DFT results

At the r2SCAN meta-GGA level, a neutral Cd vacancy (site 2 of 2) in Cd3MgS2Se2 (Cmm2) (periodic cell with 32 atoms) shows a total magnetic moment per cell of 1.925 Bohr magnetons and a highest spin magnetic moment among all atomic sites of 0.330 Bohr magnetons.

According to LDA (VWN), a (110) film of MnRh (about 8 Å thick) has a net spin moment of 1.9 Bohr magnetons per atom.

At the EAM (force field) level, gold (Au) (Fm-3m) shows a G_VRH of 30.07 GPa, a Hill Young's modulus E_H of 84.44 GPa, an elastic stiffness coefficient c11 of 168.8 GPa, an elastic stiffness coefficient c12 of 135.3 GPa, an elastic stiffness coefficient c44 of 44.50 GPa and a polycrystalline Poisson's ratio ν (Hill average) of 0.404. In experiments on Au (Fm-3m), the shear modulus is 28 GPa (hard), the Young's modulus is 80 GPa (fcc, 298 K), the C11 is 196 GPa (single crystal), the C12 is 157 GPa (fcc), the C44 is 42 GPa (cubic, single crystal, 296.5 K) and the Poisson's ratio is 0.44 (fcc).

At the DFT (PBE) level, a (010) slab of WVO4 (Cmmm) (thickness t = 10.3 Å) shows a net spin moment of 0.4 Bohr magnetons per atom.

According to DFT (PBEsol), a (001) slab of rock-salt yttrium arsenide (Fm-3m) (thickness t = 17.2 Å) (remark: doubtful) has a workfunction of 4.1 eV.

At the DFT (PBE) level, MoNiSi (F-43m) shows a cell volume per atom of 15 Å³/atom.

At the r2SCAN meta-GGA level, a sheet of Hf2ZrSe6 shows a valence band maximum below the vacuum level of 5.8 eV.

According to DFT (PBE), a (001) slab of fcc indium (thickness t = 16.4 Å) (remark: doubtful: it includes the strain energy of another functional's geometry) has a surface formation energy of 0.4 J/m^2. Experiment gives In (I4/mmm) a mean surface energy of 0.63 J/m² (generally measured just below the melting point).

At the DFT (PBE) level, Fe2Co3Al (P4/mmm) shows a bulk modulus of 180 GPa.

At the r2SCAN meta-GGA level, a neutral N vacancy in TaNbCN (Pmm2) (periodic cell with 32 atoms) shows an average displacement of first-nearest-neighbor atoms away from the defect site of 0.034 Å and a largest host-atom relaxation distance of 0.040 Å.

At the MS2 level, Ga5N2Sb2As (C2) (remark: doubtful) shows a DOS within ~0.4 eV of E_F of 0.015 states/eV per atom.

At the DFT (PBE) level, Sr-122 (SrFe2As2) (I4/mmm) (remark: doubtful) shows a cell length a of 3.973 Å, a unit-cell parameter c of 11.66 Å, a mass density of 6.300 g/cm^3, an average distance from each atom to its closest neighbor of 2.517 Å and a separation of the closest pair of atoms of 2.324 Å. In experiments on SrFe2As2 (I4/mmm), a = 3.924, c = 12.364 Å (diffraction) and the density is 6.098 g/cm³ (ThCr2Si2 type, single crystal, 250 K, single-crystal x-ray diffraction).

According to TPSS, a (10-10) slab of Pb3S2Se (P-3m1) (thickness t = 11.0 Å) has a computed VBM–CBM gap of 0.9 eV.

According to PET-OMat-S (machine-learned potential), a (010) slab of YTlGe (Cmcm) (thickness t = 15.5 Å) has a surface formation energy of 0.9 J/m^2.

According to DFT (PBE), neutral interstitial B in TaNbC (P3m1) (periodic cell with 27 atoms) has a largest host-atom relaxation distance of 0.092 Å.

According to SevenNet-l3i5 (machine-learned potential), a (100) slab of TiVO4 (I-4m2) (thickness t = 5.6 Å) has a surface formation energy of 0.6 J/m^2.